| formula | space group | system | method | remark | result | experimental value |
|---|---|---|---|---|---|---|
| AgSbS2 | R-3m | - | GW (G0W0 from r²SCAN) | - | computed bandgap 0.47 eV | AgSbS2 (miargyrite, monoclinic, Cc): band gap 1.72 eV (powder, diffuse reflectance spectroscopy) |
| fluorite-type cobalt difluoride | - | - | r²SCAN+U | - | cell volume per atom 10.3 A^3/atom | CoF2 (P42/mnm): volume 11.68 Å³/atom (diffraction) |
| ScInO3 | C2/m | - | r2SCAN | - | crystal density 5.46 g/cm3; cohesion energy 5.75 eV per atom | - |
| La2NiMnO6 (lanthanum nickel manganese oxide) | No. 2 | - | PBE0 | - | formation enthalpy -2.63 eV per atom | - |
| Hf25Zr6FeC32 | No. 221 | - | r2SCAN | - | formation enthalpy -0.99 eV per atom | - |
| TiGeMoO6 | No. 113 | - | r²SCAN+U | the magnetic order is undecided | max. atomic moment 1.25 Bohr magnetons; Js 0.25 T; Fermi-level spin polarization magnitude 100 %; energy advantage of parallel spin alignment over the best alternative arrangement 0.0 meV per magnetic atom | - |
| Rh2GaB | P-3m1 | - | r2SCAN | - | net spin moment 0.00 μB per atom | - |
| CoWN2 | No. 194 | - | r2SCAN | - | net spin moment 0.00 μB per atom | - |
| ZnHfS3 | No. 62 | no spin | r²SCAN+rVV10 | - | formation enthalpy -1.32 eV per atom | - |
| La5Al11 | Imm2 | - | r2SCAN | - | computed bandgap 0.00 eV | - |
| MgFe4V2O12 | No. 8 | - | r²SCAN+U | - | net spin moment 0.00 μB per atom | - |
| BaHg2(AsO4)2 | P21/c | (100) surface | r2SCAN | - | surface energy 0.50 J/m2 | - |
| SrCoO2F | P21/m | - | HSE06 | - | formation enthalpy -2.46 eV per atom | - |
| Li7AsO2 | No. 227 | - | r2SCAN | - | net spin moment 0.00 μB per atom | - |
| ThTi6N2 | No. 18 | - | r2SCAN | - | crystal density 6.47 g/cm3; energy relative to competing phases 24 meV per atom; cohesion energy 5.79 eV per atom; total DOS at the Fermi energy 0.63 per eV per atom | - |
| Ni14Mn3Fe6Si7O40 | No. 8 | - | r2SCAN | - | formation enthalpy -1.89 eV per atom | - |
| CrTcO4 | No. 109 | - | r2SCAN | - | formation enthalpy -1.98 eV per atom | - |
| Hf2TaMoMn5 | R-3m | double counting: fixed, bands: r2scan, kelvin: 600 | r²SCAN+DMFT at 600 K with a fixed double counting, paramagnetic | - | band gap of the paramagnetic state from DMFT 0.0 eV; maximum persistent local magnetic moment along one axis in the paramagnetic state (DMFT) 1.02 Bohr magnetons; largest DMFT instantaneous local moment m_inst along the spin quantisation axis 2.25 Bohr magnetons | - |
| CaLaMgTaO6 | No. 2 | - | r2SCAN | - | formation enthalpy -3.40 eV per atom | - |
| U2ZnGa3 | P63/mmc | - | r2SCAN | - | bulk elastic modulus 89 GPa | - |
| CrNi2Ir | No. 152 | - | r2SCAN | - | crystal density 12.50 g/cm3; energy relative to competing phases 42 meV per atom; cohesion energy 5.06 eV per atom; total DOS at the Fermi energy 0.95 per eV per atom | - |
| Sr5ZnSb4 | R3 | no spin | r2SCAN | - | crystal density 4.92 g/cm3; cohesion energy 3.19 eV per atom | - |
| HgP2 | No. 194 | - | the RPA on a reaction (on r²SCAN's orbitals) | - | RPA-calculated energy liberated on incorporation of O2 5.85 eV per molecule | - |
| CuNbO3 | R3c | - | r²SCANh | - | net spin moment 0.00 μB per atom | - |
| PdBe | No. 198 | - | r2SCAN | - | bulk elastic modulus 174 GPa | - |
| Pb2AsI | No. 166 | - | r²SCAN+rVV10 | - | formation enthalpy -0.37 eV per atom | - |
| Ni2·H2O | No. 28 | - | r²SCAN+rVV10 | - | formation enthalpy -0.42 eV per atom | - |
| AlB2-type ThNi2(11-22) | - | no spin | r2SCAN | - | surface energy 1.41 J/m2 | - |
| KFePdF6(110) | No. 139 | - | r²SCAN+U | - | ionization energy 6.10 eV | - |
| La3Y2Si5 | C2/m | - | r2SCAN | - | cell volume per atom 24.4 A^3/atom | - |
| Ge2SiO6 | No. 5 | - | HSE06 | - | net spin moment 0.00 μB per atom | - |
| Lu2Ni9Al | No. 65 | - | r2SCAN | - | max. atomic moment 0.43 Bohr magnetons; Js 0.13 T; Fermi-level spin polarization magnitude 45 %; energy advantage of parallel spin alignment over the best alternative arrangement 12 meV per magnetic atom | - |